Calculated properties

Compound & Symmetry & Case & Theory & Remark & Result & measured \\
\hline
EuCo$_{4}$P$_{3}$ & P4/mmm & under biaxial strain of +1% in the (001) plane & HSE06 hybrid DFT & - & DOS near E$_{F}$ (about ±0.2 eV) 0.278 states/eV per atom; near-E$_{F}$ spin polarization 13.30 %; largest atomic spin magnetic moment 6.886 μB; strain-induced change in total energy 2.666 meV/atom; ⟨σ$_{∥}$⟩ (tension positive) 3.245 GPa & - \\
CdY$_{2}$Cu$_{2}$ & P4/mbm & - & r²SCAN-L & - & DOS near E$_{F}$ (about ±0.2 eV) 0.901 states/eV per atom & - \\
SrNiPdSn$_{2}$ & P4/nmm & - & GGA-PBEsol & - & DOS near E$_{F}$ (about ±0.2 eV) 0.542 states/eV per atom & - \\
Co$_{2}$Ni$_{2}$AlSn & Pmc2$_{1}$ & - & GGA-PBEsol & - & net spin moment 0.32 μ_B/atom & - \\
Cr2Mn3Al & P4/mmm & at 10 GPa & rMS-RPBEl & - & volume 10.8 Å³/atom & - \\
Mn$_{5}$Ga$_{2}$Al & I4/mmm & - & r2SCAN meta-GGA & not the ground state; doubtful: it relaxed to a cell whose proportions differ from the given one's by over 8% & DOS near E$_{F}$ (about ±0.2 eV) 0.632 states/eV per atom; near-E$_{F}$ spin polarization -52.42 %; largest atomic spin magnetic moment 3.433 μB; orbital moment of the most magnetic element 0.009 μB & - \\
InAl$_{3}$Sb$_{2}$As$_{2}$ & R3m & under biaxial strain of -2.25% in the (0001) plane & GGA-PBEsol & - & calculated electronic band gap 0.00 eV & - \\
copper germanium telluride & Cc & - & HSE06 hybrid DFT & doubtful: it includes the strain energy of another functional's geometry & E$_{form}$ -0.19 eV atom⁻¹ & Cu2GeTe3 (phase not stated): formation enthalpy -92 kJ/mol (298 K, EMF) \\
C8H6N2O2S4 & P-1 & at 1.5 GPa & HSE06+D3 & - & lattice parameter a 4.645 Å; cell parameter along the b axis 5.385 Å; c 10.33 Å; crystallographic density D$_{x}$ 1.901 g/cm³; average nearest-neighbor distance 1.291 Å; shortest center-to-vertex distance in the S coordination polyhedron 1.627 Å & C8H6N2O2S4 (P-1): a = 4.733, b = 5.627, c = 10.879 Å (single crystal, 298 K, single-crystal X-ray diffraction, on the paper's own axes) \\
P2-NaCoO2 & P63/mmc & - & GGA-PBEsol & - & bulk modulus 152 GPa & - \\
VO2 & Pnma & - & GGA-PBEsol & - & volume 15.6 Å³/atom & VO2 (P21/c): volume 9.84 Å³/atom (diffraction) \\
AgSbS16F6 & C2/c & - & rVV10 & - & calculated lowest direct band-gap energy E$_{dir}$ 2.367 eV & - \\
Cs$_{3}$TaSe$_{4}$ & I$\bar{4}$2m & - & HSE06 hybrid DFT & - & electron band mass 0.86 mₑ & - \\
TlCoF3 & P4/mmm & - & SCAN & doubtful: it includes the strain energy of another functional's geometry & E$_{form}$ -2.13 eV atom⁻¹ & - \\
SrBa2YTe4 & P2/m & on the lattice of SrCa2YTe4 & MACE-MPA-0 (machine-learned potential) & - & isotropic shear modulus μ (Hill approximation) 29.13 GPa; isotropic Young's modulus in the Voigt–Reuss–Hill (VRH) scheme 76.52 GPa; Poisson's ratio (Hill) 0.314; polycrystalline longitudinal sound velocity 4.190 km s⁻¹; S-wave velocity of the polycrystalline material 2.184 km s⁻¹; Θ$_{D}$ (elastic) 227.6 K & - \\
fluorite americium dioxide & - & under biaxial strain of +0.75% in the (001) plane & GGA-PBEsol & without LO-TO splitting & highest phonon wavenumber at q = 0 (without LO–TO splitting) 442 1/cm & - \\
CaNb2S6 & C2/m & -3% uniaxial strain along [100] & r2SCAN meta-GGA & - & strain-induced change in total energy 3.305 meV/atom; uniaxial normal stress (compression negative) -1.341 GPa & - \\
Co4PtPd4 & I4/mmm & - & MACE-MPA-0 (machine-learned potential) & - & volume 13.6 Å³/atom & - \\
Rb$_{2}$AgNiF$_{6}$ & Fm$\bar{3}$m & - & AM05 & - & DOS near E$_{F}$ (about ±0.2 eV) 0.155 states/eV per atom; near-E$_{F}$ spin polarization 97.37 %; largest atomic spin magnetic moment 0.980 μB & - \\
Si$_{2}$Se$_{3}$ & P$\bar{3}$1m & using the Si$_{2}$Te$_{3}$ cell parameters & rev-vdW-DF2 & - & reflectance R at λ = 589 nm 35.68 %; optical constant n at 589 nm 3.632; extinction coefficient at 589 nm 1.064; optical constant n at 193 nm 1.449; extinction coefficient at 193 nm 2.039 & - \\
HfZn$_{3}$AlGa$_{2}$ & P1 & - & PET-MAD-S 1.6 (machine-learned potential) & - & E$_{form}$ -0.17 eV atom⁻¹ & - \\
MgSnSSe & P63mc & on the lattice of CdSnSSe & rev-vdW-DF2 & - & photon energy at which the absorption coefficient reaches 10 μm⁻¹ 2.028 eV; reflectance R at λ = 589 nm 32.80 %; optical constant n at 589 nm 3.574; extinction coefficient at 589 nm 0.594; optical constant n at 193 nm 1.537; extinction coefficient at 193 nm 1.813 & - \\
C$_{26}$H$_{34}$N$_{4}$ & P$\bar{1}$ & at 1 GPa & rVV10 & doubtful: the cell isn't fully relaxed & volume 7.5 Å³/atom & C26H34N4 (P-1) at ambient pressure: volume 8.30 Å³/atom (173 K, diffraction) \\
B$_{5}$PAs$_{2}$Sb$_{2}$ & I$\bar{4}$m2 & - & PET-OMAD-S+D3(BJ) (machine-learned potential) & - & isotropic shear modulus μ (Hill approximation) 92.82 GPa; isotropic Young's modulus in the Voigt–Reuss–Hill (VRH) scheme 225.4 GPa; elastic constant C$_{11}$ 269.0 GPa; elastic constant C$_{12}$ 38.62 GPa; elastic constant C$_{13}$ 82.55 GPa; elastic constant C$_{33}$ 237.0 GPa & - \\
MgZn$_{2}$Te$_{3}$ & P$\bar{3}$m1 & - & HSE06 hybrid DFT & - & calculated electronic band gap 0.00 eV & - \\
Sn5Ge6C & Pm & - & HSE06 hybrid DFT & - & E$_{form}$ 0.35 eV atom⁻¹ & - \\
SnGaF$_{5}$ & Immm & - & SevenNet-l3i5 (machine-learned potential) & without LO-TO splitting & highest phonon wavenumber at q = 0 (without LO–TO splitting) 509 1/cm & - \\
CsInZnSe2 & Cmme & - & GGA-PBEsol & - & E$_{form}$ -0.62 eV atom⁻¹ & - \\
Ca$_{3}$Sc$_{2}$ZrO$_{9}$ & P$\bar{3}$m1 & - & GGA-PBEsol & - & DOS near E$_{F}$ (about ±0.4 eV) 0.731 states/eV per atom & - \\
YAsTe & Pnma & +3% shear deformation between [001] and [100] & GGA-PBEsol & doubtful & reflectance R at λ = 589 nm 35.53 %; extinction coefficient at 589 nm 1.672 & - \\
Hf$_{8}$Ru$_{3}$Ni & P4/mmm & - & PET-OMat-S (machine-learned potential) & - & min. optical phonon freq. at Γ (imag. as negative) 29.79 1/cm & - \\
Mo$_{6}$MnFeAl$_{4}$C$_{4}$ & Cm & - & HISS & - & net spin moment 0.28 μ_B/atom & - \\